Calculated properties

Formula	Space group	measured	Theory	Calculated VBM–CBM gap [eV]
Al2CS	Pm, no. 6	-	HSE	2.4
MgSiP2	Pna21	MgSiP2 (chalcopyrite, I-42d): band gap 2.34 eV (UV-vis-NIR transmittance)	HSE	2.5
GeOsSe	Pmn21	-	r2SCAN+rVV10	0.6
Be27PoS26	F-43m	-	HSE	3.3
Na3SiTe3	P21/c, no. 14	-	r2SCAN+rVV10	2.3
Cd8Zn23InNTe31	P1	-	HSEsol	1.6
SnAl2ZnSb4	I-4, no. 82	-	HSE	0.8
SrKSiTe3	Cmcm, no. 63	-	r²SCAN	2.3